Calculated properties

Crystal; Space group; Theory; Result; measured
Cu2MnIn; Fm-3m, cubic; r2SCAN; volume 14.7 Å³ per atom; volume 15.02 Å³/atom (diffraction)
L12 FePd3; Pm-3m, cubic; r2SCAN; "crystallographic density Dx 10.83 g/cc; decomposition energy ΔEd (compound minus competing phases) 2 meV per atom; cohesive energy Ec 4.40 eV/atom; electronic density of states at the Fermi level N(EF) 0.46 per eV per atom"; -
CsBiO2; C2/c, monoclinic; HSE06; theoretical Eg (direct) 3.40 eV; -
ZrMn6Ga2Sn4; P6/mmm, hexagonal; r2SCAN+DMFT at 600 K with a fixed double counting, paramagnetic; "DMFT spectral gap in the paramagnetic state 0.0 eV; largest equal-time local moment along one axis in DMFT 3.20 μ_B; largest dynamically screened local magnetic moment along a single axis in the paramagnetic phase (DMFT) 2.83 μ_B"; -